Computed values

Within DFT (r2SCAN), tetragonal tantalum pentoxide in I-4, No. 82 is found to have a clamped-ion permittivity ε_∞ computed with the r2SCAN functional of 4.60. Experimentally, Ta2O5 (phase not stated) has an electronic permittivity of 4.8. Sr2NCl in R-3m was studied in DFT (r2SCAN), where its clamped-ion permittivity ε_∞ computed with the r2SCAN functional equals 4.29. Within DFT (r2SCAN), tetragonal BeAl2SiAs4 in I-42m, No. 121 is found to have a clamped-ion permittivity ε_∞ computed with the r2SCAN functional of 8.93. Within DFT (r2SCAN), NaBiSe2 in I41/amd is found to have a clamped-ion permittivity ε_∞ computed with the r2SCAN functional of 19.94. Within DFT (r2SCAN), orthorhombic CdBeTe2 in Pna21, No. 33 is found to have a clamped-ion permittivity ε_∞ computed with the r2SCAN functional of 7.27. Within DFT (r2SCAN), triclinic Cu2HgO4 in P-1, No. 2 is found to have a clamped-ion permittivity ε_∞ computed with the r2SCAN functional of 9.48. Li2O in Fm-3m was studied in DFT (r2SCAN), where its clamped-ion permittivity ε_∞ computed with the r2SCAN functional equals 2.74. In the lab, it shows an electronic permittivity of 2.68 (infrared reflectivity). KNaC2 in Pnma was studied in DFT (r2SCAN), where its clamped-ion permittivity ε_∞ computed with the r2SCAN functional equals 2.68. Within DFT (r2SCAN), orthorhombic ZnBe3Te4 in Pmn21, No. 31 is found to have a clamped-ion permittivity ε_∞ computed with the r2SCAN functional of 7.07. Within DFT (r2SCAN), rhombohedral AgIn5Hf2(BO3)8 in R-3, No. 148 is found to have a clamped-ion permittivity ε_∞ computed with the r2SCAN functional of 3.49. rhombohedral LiCa3AlAs2S2 in R3m, No. 160 was studied in DFT (r2SCAN), where its clamped-ion permittivity ε_∞ computed with the r2SCAN functional equals 6.39. Within DFT (r2SCAN), orthorhombic zinc selenite in Pbca, No. 61 is found to have a clamped-ion permittivity ε_∞ computed with the r2SCAN functional of 3.50. SbSeCl in P3m1 was studied in DFT (r2SCAN), where its clamped-ion permittivity ε_∞ computed with the r2SCAN functional equals 8.08. SiS2 in P42/nmc was studied in DFT (r2SCAN), where its clamped-ion permittivity ε_∞ computed with the r2SCAN functional equals 4.87. orthorhombic NbO(AsO4) in Pna21, No. 33 was studied in DFT (r2SCAN), where its clamped-ion permittivity ε_∞ computed with the r2SCAN functional equals 3.97. Within DFT (r2SCAN), monoclinic NaBa4Lu3H6O6 in P21/c, No. 14 is found to have a clamped-ion permittivity ε_∞ computed with the r2SCAN functional of 3.93. Within DFT (r2SCAN), MgGe3Se6 in R3 is found to have a clamped-ion permittivity ε_∞ computed with the r2SCAN functional of 10.24. Within DFT (r2SCAN), tetragonal MgHfN2 in I41/amd, No. 141 is found to have a clamped-ion permittivity ε_∞ computed with the r2SCAN functional of 7.45. orthorhombic Be2AsN3 in Cmc21, No. 36 was studied in DFT (r2SCAN), where its clamped-ion permittivity ε_∞ computed with the r2SCAN functional equals 4.90. Within DFT (r2SCAN), tetragonal PdZnAl4As4 in I-4, No. 82 is found to have a clamped-ion permittivity ε_∞ computed with the r2SCAN functional of 14.65. Within DFT (r2SCAN), trigonal Cs6Pb6Ti4Si2O21 in P-31m, No. 162 is found to have a clamped-ion permittivity ε_∞ computed with the r2SCAN functional of 3.55. Within DFT (r2SCAN), monoclinic CaSbBO5 in C2/c, No. 15 is found to have a clamped-ion permittivity ε_∞ computed with the r2SCAN functional of 3.54. trigonal NaCuI2 in P3m1, No. 156 was studied in DFT (r2SCAN), where its clamped-ion permittivity ε_∞ computed with the r2SCAN functional equals 4.29. Within DFT (r2SCAN), cubic OsTeSe in P213, No. 198 is found to have a clamped-ion permittivity ε_∞ computed with the r2SCAN functional of 16.05.